With HISS, we obtain for the (10-10) surface of BaRuV2O8 (P-3m1) (14.3 Å film) a calculated electronic band gap of 0.0 eV.

Calculations on Ga6Al9As2P10Sb3 (P1) (far pair) with r2SCAN50 (remark: doubtful: it includes the strain energy of another functional's geometry) yield a pair interaction energy (negative = attractive) of 0.018 eV.

With rev-vdW-DF2, we obtain for Sn_Se[0] (next to 3 In and 1 Mg) in MgSnIn4Se8 (R3m) (28-atom cell, from the pure elements) (remark: doubtful: it includes the strain energy of another functional's geometry) an E_form of 2.3 eV.

Calculations on Ba4IrCuZn2 (P-6m2) with PET-OMat-S (machine-learned potential) (remark: without LO-TO splitting) yield a highest optical phonon frequency at Γ of 172 cm⁻¹.

With BEEF-vdW, we obtain for In_Ge in IrCoGe2 (Fm-3m) (1 in 16) a net spin magnetic moment per cell of 12.27 μB and a maximum atom-resolved spin moment of 1.238 μB.

With HSE, we obtain for the (001) surface of BaIr4Si4 (I4/m) (6.1 Å film) (remark: doubtful: it includes the strain energy of another functional's geometry) an E_surf of 1.7 J/m2.

Calculations on the (100) surface of ZrTaCoSi2 (I-4m2) (5.7 Å film) with HSE yield a net magnetic moment μ of 0.1 μB/atom.

Calculations on Se substituting for As in BaGe2As2 (P42mc) (1 in 16) with optPBE-vdW (remark: doubtful: it includes the strain energy of another functional's geometry) yield a substitution energy of -0.3 eV.

With GGA-PBEsol, we obtain for the (0001) surface of PtNi2Ge4 (R-3m) (16.9 Å film) an E_surf of 1.3 J/m2.

Calculations on the (11-20) surface of FrOsF6 (R-3) (12.1 Å film) with r²SCAN yield a net magnetic moment μ of 0.4 μB/atom.

With r2SCAN+rVV10, we obtain for a neutral O interstitial in PdAu6Cu (P4/mmm) (32-atom cell) an average DOS within approximately ±0.4 eV of the Fermi level of 0.299 states/eV per atom.

With HSEsol, we obtain for the (010) surface of MgPb4Se5 (C2/m) (8.4 Å film) a calculated direct band gap of 2.031 eV.

With HISS, we obtain for the (100) surface of Ti3MoN2 (C2/m) (12.7 Å film) an electron work function of 3.2 eV.

Calculations on a 2D form of Hf3Ti2S5Se5 (Cm) (1 layer) with r²SCAN yield a calculated direct band gap of 0.389 eV.

With r²SCAN, we obtain for Rh5CuAl6 (Immm) a lattice constant a of 4.237 angstrom, a unit cell dimension b of 5.856 angstrom, a unit cell dimension c of 12.77 angstrom, a crystallographic density Dx of 7.756 g/cm3, an average nearest-neighbor distance ⟨dNN⟩ of 2.568 angstrom and a shortest interatomic distance d_min of 2.564 angstrom.

With GGA-PBEsol, we obtain for PdSe (P42/m) an average volume per atom of 19 Å3/atom. As measured, PdSe (P42/mbc) has a volume of 19.50 Å³/atom (153 K, diffraction).

With GGA-PBEsol, we obtain for the (010) surface of Si2GeSn (Fmm2) (4.8 Å film, hydrogen-capped) an electron affinity of 3.9 eV.

With vdW-DF-cx, we obtain for Cl_Te (site 3 of 3) in GeBi4STe6 (P-3m1) (1 in 18) (remark: doubtful: it includes the strain energy of another functional's geometry) a substitution energy of -0.3 eV.

With HSE12s, we obtain for Cr_Ni in fluorite-type NiSi2 (1 in 16) (remark: doubtful) an average DOS within approximately ±0.4 eV of the Fermi level of 0.212 states/eV per atom.

With HSE, we obtain for Hf6InGaN (F-43m) (remark: doubtful: it includes the strain energy of another functional's geometry) a formation energy of -0.6 eV/atom.

With HSE, we obtain for Si_Ru in Ru2Al3 (I4/mmm) (1 in 10) a substitution energy of 2.9 eV.

With GGA-PBEsol, we obtain for Ir4As4TeSe3 (R3) a formation energy of -0.5 eV/atom.

Calculations on V_Mn[0] in Mn2FeInN (P4/mmm) (30-atom cell, from the pure elements) with HSE (remark: doubtful: it includes the strain energy of another functional's geometry) yield an E_form of -0.1 eV.

Calculations on the (110) surface of La5Zn4Al (P4/mmm) (10.4 Å film) with HSE12 yield an electron work function of 2.9 eV.

With HSE, we obtain for Mg_Ti in NiAs-type TiSe (1 in 18) an average DOS within approximately ±0.4 eV of the Fermi level of 0.537 states/eV per atom.

Calculations on Mo_Ge in α-quartz GeO2 (1 in 9) with r²SCAN yield a substitution energy of 1.0 eV.

Calculations on Sc4Cu4Al4In3Sn (Immm) with r²SCAN yield a mean In–neighbor distance (12 nearest neighbors) of 2.927 angstrom.

Calculations on the (10-10) surface of Hf2NiAsP (P63/mmc) (6.5 Å film) with GGA-PBEsol yield an E_surf of 2.0 J/m2.

Calculations on the (100) surface of CaNiGe (P4/nmm) (12.4 Å film) with GGA-PBEsol yield a calculated electronic band gap of 0.0 eV.

With r²SCAN, we obtain for the (110) surface of Cs2TlMnCl6 (Fm-3m) (14.9 Å film) an E_surf of 0.2 J/m2.

Calculations on the (100) surface of MgCdZnTe3 (Imm2) (8.9 Å film) with GGA-PBEsol yield an ionization potential (IP) of 5.4 eV.

Calculations on the (010) surface of Mg2B (C2/m) (9.4 Å film) with GGA-PBEsol yield an electron work function of 3.8 eV.